Simulation summary

Cr3CBi in Cmcm, no. 63 was studied in PBE, where its largest single-site spin moment (m_max) equals 1.740 μ_B.
Ca2PtZn in Amm2 was studied in LAK, where its near-Fermi-level density of states (DOS, window half-width ≈ 0.2 eV) equals 0.515 states/eV per atom and its Fermi-surface average of v_F equals 5.201 10⁵ m/s.
Measurements on unstrained AlN (P63mc) find an electronic permittivity of 4.6 and a refractive index of 2.15 (infrared). aluminum nitride (on the lattice of GaN) was studied in LDA, where its average ε_∞ equals 4.714, its direction-averaged n(0) equals 2.171 and its refractive index difference n_e − n_o equals 0.057.
Within PBEsol, Ru4SiGe3 in R3 is found to have an arithmetic mean of the Voigt and Reuss shear moduli of 92.42 GPa, an aggregate Young's modulus Y (VRH) of 240.8 GPa, a single-crystal elastic constant C11 of 349.5 GPa, a single-crystal elastic constant C12 of 141.7 GPa, a single-crystal elastic constant C13 of 117.7 GPa and a single-crystal elastic constant C33 of 377.9 GPa.
MgZn3O4 in P3m1 (-2.25% biaxial strain in the (10-10) plane) was studied in PBE, where its harmonic average of the effective mass of holes over crystal directions equals 0.808 m₀, its energy relative to the unstrained structure equals 7.287 meV atom⁻¹ and its average in-plane stress (tensile positive) equals -3.948 GPa.
Within MACE-MPA-0 (machine-learned potential), KAlZr2O6 in Fm-3m is found to have an arithmetic mean of the Voigt and Reuss shear moduli of 55.87 GPa, an aggregate Young's modulus Y (VRH) of 147.7 GPa, an energy relative to the Amm2 phase of 571.5 meV atom⁻¹, a ν_H of 0.321, a v_L (polycrystal) of 7.378 km s⁻¹ and a v_t (polycrystal) of 3.786 km s⁻¹.
When Mg (P63/mmc) is measured, the longitudinal speed of sound is 5.77 km/s (polycrystal, 295 K), the transverse speed of sound is 3.1 km/s (293 K) and the Debye temperature is 400 K (calorimetric, low-temperature limit). Within PET-OMAD-S (machine-learned potential), fcc magnesium is found to have a v_L (polycrystal) of 5.928 km s⁻¹, a v_t (polycrystal) of 3.047 km s⁻¹ and a θ_D^el of 359.7 K.
AlBN2 in R3m, no. 160 (-1% biaxial strain in the (0001) plane) was studied in r2SCAN, where its calculated band gap equals 3.62 eV.
Within HSE06@PBE, LiBiO2 in P4mm, no. 99 (remark: doubtful: the step to a band edge, which was taken from another method's bands, may not hold here) is found to have a calculated smallest direct gap of 2.022 eV.
K4Ag2AsBi in Amm2 (+1.5% biaxial strain in the (001) plane) was studied in PBEsol, where its average volume per atom equals 32.5 Å³/atom.
dhcp aluminum was studied in LDA, where its near-Fermi-level density of states (DOS, window half-width ≈ 0.2 eV) equals 0.398 states/eV per atom and its Fermi-surface average of v_F equals 13.04 10⁵ m/s.
A two-dimensional crystal of LaYGeI2 (-1.5% biaxial strain in its plane) was studied in PW91+SOC (remark: doubtful), where its ionization energy equals 4.73 eV.
Within MACE-MPA-0 (machine-learned potential), LuCo2GeSi in I4mm, no. 107 is found to have a lowest q = 0 optical phonon frequency ν_opt (minus sign if imaginary) of 96.52 cm⁻¹.
A sheet of CdI2 was studied in rSCAN, where its ionization energy equals 6.73 eV.
Within PBE, rhombohedral AgBiSe2 in R-3m (+0.8% biaxial strain in the (10-10) plane) is found to have an out-of-plane strain normal to (10-10) of -0.782 %.
Within PBEsol, ordered GeTe0.75Se0.25 in Pm-3m, no. 221 is found to have a v_L (polycrystal) of 4.327 km s⁻¹, a v_t (polycrystal) of 2.673 km s⁻¹ and a θ_D^el of 301.2 K.
InBTeF4 in F-43m, no. 216 was studied in PBEsol, where its K_0 equals 35 GPa.
Within PBE, ordered Sn0.25Ge0.25Si0.5O2 in P2/m, no. 10 (+2% uniaxial strain along [010]) is found to have a lowest q = 0 optical phonon frequency ν_opt (minus sign if imaginary) of 144.6 cm⁻¹, an average ε_∞ of 4.136 and a direction-averaged n(0) of 2.034.
H4CaMgO4 in C2/m, no. 12 was studied in HSE06@PBE, where its calculated smallest direct gap equals 5.914 eV.
Within PBE, LiScAs2O7 in C2 (+1.2% uniaxial strain along [100]) is found to have a calculated band gap of 3.54 eV.
Within HSE06@PBE, Hf3S4Se2 in P-3m1, no. 164 (+1.5% biaxial strain in the (0001) plane) is found to have a calculated smallest direct gap of 2.360 eV.
Within r2SCAN, Ni3Cu3Sn2 in Pmm2, no. 25 (+2% biaxial strain in the (100) plane) is found to have a distance from nickel to the furthest atom in its first coordination sphere of 2.795 angstrom and an out-of-plane strain normal to (100) of -1.780 %.
Li2MnF6 in P-31c was studied in HSE03, where its calculated band gap equals 4.95 eV.
Experiment gives unstrained TiO2 (rutile, P42/mnm) a bulk modulus of 210 GPa (298 K). titanium dioxide in P42/mnm, no. 136 (on the lattice of SnO2) was studied in PET-OMAD-S+D3(BJ) (machine-learned potential), where its K_0 equals 99 GPa.
Within GW (G0W0 from PBEsol), magnesite (MgCO3) in R-3c is found to have a calculated smallest direct gap of 8.742 eV.
As measured, unstrained LiNbO2 (P63/mmc) has a volume of 9.66 Å³/atom (diffraction). layered lithium niobite (+2% biaxial strain in the (0001) plane) was studied in r2SCAN, where its average volume per atom equals 9.8 Å³/atom.
As measured, unstrained CeO2 (cubic fluorite, Fm-3m) has a highest zone-centre phonon of 464 cm⁻¹ (ceramic, 300 K, Raman scattering). Within PBEsol, ceria (CeO2) in Fm-3m (+2% biaxial strain in the (111) plane) (remark: without LO-TO splitting) is found to have an ω_max(Γ) of 425 cm⁻¹.
Within PBE, MgZnO2 in Pm (-0.75% biaxial strain in the (001) plane) is found to have an a-axis length of 5.193 angstrom, a b lattice parameter of 3.277 angstrom, a unit-cell parameter c of 11.46 angstrom, a ρ of 4.145 g/cm3, a ⟨d_NN⟩ of 1.986 angstrom and a d_min(Mg–first shell) of 1.974 angstrom.
BaNiF4 in Cmc21 (+0.75% uniaxial strain along [100]) was studied in vdW-DF, where its calculated band gap equals 1.11 eV.
CdZnSnO4 in Pmma, no. 51 (-1.6% biaxial strain in the (001) plane) was studied in PBE, where its energy relative to the unstrained structure equals 4.079 meV atom⁻¹ and its average in-plane stress (tensile positive) equals -2.960 GPa.
Within PBEsol, Ge4WSiO8 in P2/m is found to have a heat of formation of -1.62 eV per atom.
Within MACE-MPA-0+D3(BJ) (machine-learned potential), ordered Zn0.5Cd0.5Te in P-4m2, no. 115 (at 3 GPa) is found to have an average volume per atom of 30.0 Å³/atom.